Calculated properties

| crystal | space group | system | experimental value | functional | remark | result |
|---|---|---|---|---|---|---|
| La5P4S | Immm, #71 | - | - | PBEsol | - | a 4.209 Å; b 5.942 Å; lattice parameter c 21.02 Å; ρ 5.373 g/cc; average distance from each atom to its closest neighbor 2.950 Å |
| Sr6IrO (strontium iridium oxide) | P-31m, #162 | - | - | r2SCAN | - | a 7.229 Å; lattice parameter c 7.117 Å; ρ 3.784 g/cc; average distance from each atom to its closest neighbor 2.706 Å; minimum distance from Ir to its nearest neighbors 2.866 Å; longest Ir bond length in the first coordination shell 2.866 Å |
| intermetallic Hf4FeCu3 | Pmmm, #47 | - | - | PBEsol | - | a 3.114 Å; b 4.531 Å; lattice parameter c 9.017 Å; ρ 12.54 g/cc; average distance from each atom to its closest neighbor 2.699 Å |
| intermetallic Cu10AlIn | P-62m, #189 | (0001) in-plane biaxial strain of +2% | - | r2SCAN | - | a 4.599 Å; lattice parameter c 8.384 Å; ρ 8.403 g/cc; average distance from each atom to its closest neighbor 2.562 Å; minimum distance from Cu to its nearest neighbors 2.531 Å; longest Cu bond length in the first coordination shell 2.754 Å |
| HfTi3Si2C6 | P3m1, #156 | - | - | PBEsol | - | a 3.276 Å; lattice parameter c 16.12 Å; ρ 4.991 g/cc; average distance from each atom to its closest neighbor 1.969 Å; minimum distance from Si to its nearest neighbors 1.859 Å; longest Si bond length in the first coordination shell 1.968 Å |
| Ga7AlTeSe7 | P3m1, #156 | [1-100] axis strained uniaxially by -1% | - | HSE06+D3 | - | a 3.772 Å; lattice parameter c 33.20 Å; ρ 4.823 g/cc; average distance from each atom to its closest neighbor 2.461 Å; minimum distance from Te to its nearest neighbors 2.586 Å; longest Te bond length in the first coordination shell 2.590 Å |
| Sc2TiO | P63/mmc | -1% biaxial strain in the (0001) plane | - | r2SCAN | - | a 3.098 Å; lattice parameter c 15.20 Å; ρ 4.045 g/cc; average distance from each atom to its closest neighbor 2.441 Å; minimum distance from O to its nearest neighbors 2.247 Å; longest O bond length in the first coordination shell 2.247 Å |
| Ba2SrSn2O7 | I4/mmm | at 10 GPa | - | HSE06 | - | a 4.022 Å; lattice parameter c 20.89 Å; ρ 6.995 g/cc; average distance from each atom to its closest neighbor 2.165 Å |
| BaSrHgGe (barium strontium mercury germanide) | F-43m, #216 | - | - | r2SCAN | - | a 8.006 Å; ρ 6.448 g/cc; average distance from each atom to its closest neighbor 3.467 Å |
| TiNbN2 (titanium niobium nitride) | P4/mmm, #123 | - | - | r2SCAN | - | a 3.071 Å; lattice parameter c 4.319 Å; ρ 6.881 g/cc; average distance from each atom to its closest neighbor 2.159 Å; minimum distance from Ti to its nearest neighbors 2.159 Å; longest Ti bond length in the first coordination shell 2.172 Å |
| YAgSn2S4 (yttrium silver tin sulfide) | P2/m, #10 | - | - | r2SCAN | - | a 6.847 Å; b 4.020 Å; lattice parameter c 7.112 Å; ρ 5.051 g/cc; average distance from each atom to its closest neighbor 2.802 Å; angle β between the conventional lattice vectors a and c 109.2 deg |
| BaHgAsF | P4/nmm, #129 | 4.5 GPa | - | r2SCAN | - | a 4.416 Å; ρ 8.277 g/cc; average distance from each atom to its closest neighbor 2.697 Å; minimum distance from Ba to its nearest neighbors 2.612 Å; longest Ba bond length in the first coordination shell 2.612 Å; ΔV/V_0 -7.483 % |
| Co3Zn | R-3m | - | - | PBEsol | - | a 2.500 Å; lattice parameter c 24.30 Å; ρ 9.174 g/cc; average distance from each atom to its closest neighbor 2.437 Å |
| La8Pd2Se2S3O | C2/m, #12 | 3 GPa | - | r2SCAN | - | a 14.36 Å; b 8.122 Å; lattice parameter c 8.314 Å; ρ 6.627 g/cc; average distance from each atom to its closest neighbor 2.837 Å; minimum distance from Se to its nearest neighbors 2.967 Å |
| intermetallic TiNiCu4Al2 | Pmmm, #47 | (010) in-plane biaxial strain of -1% | - | r2SCAN | - | a 3.429 Å; b 5.382 Å; lattice parameter c 5.449 Å; ρ 6.848 g/cc; average distance from each atom to its closest neighbor 2.554 Å; minimum distance from Cu to its nearest neighbors 2.537 Å |
| Ti2MnSe3S3 | Cm, #8 | - | - | rVV10 | - | a 13.26 Å; b 3.480 Å; lattice parameter c 8.437 Å; ρ 4.330 g/cc; average distance from each atom to its closest neighbor 2.437 Å; angle β between the conventional lattice vectors a and c 107.6 deg |
| ZrVGe (zirconium vanadium germanide) | I4/mmm, #139 | - | a = 3.75 Å | r2SCAN | - | a 3.735 Å; lattice parameter c 14.52 Å; ρ 7.041 g/cc; average distance from each atom to its closest neighbor 2.659 Å |
| intermetallic Ti3Co5Al4 | Pmm2, #25 | (010) in-plane biaxial strain of +3% | - | PBEsol | - | a 2.945 Å; b 3.974 Å; lattice parameter c 13.47 Å; ρ 5.755 g/cc; average distance from each atom to its closest neighbor 2.502 Å; minimum distance from Al to its nearest neighbors 2.473 Å |
| A15 Ta3Au | - | (111) in-plane biaxial strain of -3% | unstrained Ta3Au (Cr3Si type, Pm-3n): a = 5.222 Å | r2SCAN | - | a 5.186 Å; ρ 17.67 g/cc; average distance from each atom to its closest neighbor 2.663 Å; minimum distance from Ta to its nearest neighbors 2.595 Å; longest Ta bond length in the first coordination shell 3.326 Å; relative change in the (111) interplanar spacing 4.144 % |
| Sr2CuO2ClBr | I4mm, #107 | - | - | r2SCAN | - | a 3.970 Å; lattice parameter c 16.80 Å; ρ 4.843 g/cc; average distance from each atom to its closest neighbor 2.451 Å |
| Fe5Sn | P-3m1 | -1.5% biaxial strain in the (0001) plane | - | PBEsol | - | a 4.024 Å; lattice parameter c 5.214 Å; ρ 9.039 g/cc; average distance from each atom to its closest neighbor 2.424 Å; minimum distance from Fe to its nearest neighbors 2.375 Å; longest Fe bond length in the first coordination shell 2.907 Å |
| ZrGeSiN4 | Imma, #74 | (001) in-plane biaxial strain of -0.5% | - | r2SCAN | - | a 5.925 Å; b 5.942 Å; lattice parameter c 8.487 Å; ρ 5.512 g/cc; average distance from each atom to its closest neighbor 1.880 Å; minimum distance from N to its nearest neighbors 1.744 Å |
| Cu2Al2Se2TeS | P1, #1 | - | - | r2SCAN | - | a 5.628 Å; b 5.638 Å; lattice parameter c 6.800 Å; ρ 4.692 g/cc; average distance from each atom to its closest neighbor 2.357 Å |
| MnAl2TiO6 (manganese aluminum titanium oxide) | R3, #146 | (0001) in-plane biaxial strain of -1% | - | HSE06 | not the ground state | a 4.919 Å; lattice parameter c 13.39 Å; ρ 4.488 g/cc; average distance from each atom to its closest neighbor 1.887 Å; minimum distance from O to its nearest neighbors 1.838 Å; longest O bond length in the first coordination shell 2.297 Å |
| NaCdBr3 | R-3 | - | - | PBEsol | - | a 7.110 Å; lattice parameter c 19.66 Å; ρ 4.344 g/cc; average distance from each atom to its closest neighbor 2.774 Å |
| Na2MnSiSe4 | P-4 | - | - | r2SCAN | - | a 6.670 Å; lattice parameter c 9.525 Å; ρ 3.487 g/cc; average distance from each atom to its closest neighbor 2.473 Å |
| intermetallic HfPd7 | Fm-3m, #225 | 6 GPa | - | r2SCAN | - | a 7.821 Å; ρ 12.82 g/cc; average distance from each atom to its closest neighbor 2.765 Å; minimum distance from Hf to its nearest neighbors 2.765 Å; longest Hf bond length in the first coordination shell 2.765 Å; ΔV/V_0 -2.893 % |
| IrZn2Ge (iridium zinc germanide) | P63/mmc, #194 | - | - | r2SCAN | - | a 4.159 Å; lattice parameter c 8.258 Å; ρ 10.62 g/cc; average distance from each atom to its closest neighbor 2.522 Å |
| Sr6Ca6SnSi5 (strontium calcium tin silicide) | P-6, #174 | - | - | r2SCAN | - | a 8.149 Å; lattice parameter c 9.768 Å; ρ 3.031 g/cc; average distance from each atom to its closest neighbor 3.192 Å; minimum distance from Sn to its nearest neighbors 3.190 Å; longest Sn bond length in the first coordination shell 3.495 Å |
| Bi4S2TeSeCl4 | Cm, #8 | - | - | HSE06+D3 | - | a 26.18 Å; b 4.098 Å; lattice parameter c 7.094 Å; ρ 5.660 g/cc; average distance from each atom to its closest neighbor 2.824 Å; angle β between the conventional lattice vectors a and c 105.7 deg |
| GaAl5P4As2 | Cm, #8 | - | - | r2SCAN | - | a 14.52 Å; b 3.908 Å; lattice parameter c 9.327 Å; ρ 3.119 g/cc; average distance from each atom to its closest neighbor 2.382 Å; angle β between the conventional lattice vectors a and c 105.8 deg |
| gray arsenic | - | [1-100] axis strained uniaxially by -1% | unstrained As (gray arsenic (α), R-3m): density 5.73 g/cm³; unstrained As (trigonal, R-3m): a = 3.76, c = 10.548 Å | r2SCAN+D3(BJ) | - | a 3.732 Å; ρ 5.743 g/cc; average distance from each atom to its closest neighbor 2.501 Å; minimum distance from As to its nearest neighbors 2.501 Å; longest As bond length in the first coordination shell 2.512 Å; mean ε_trans 0.592 % |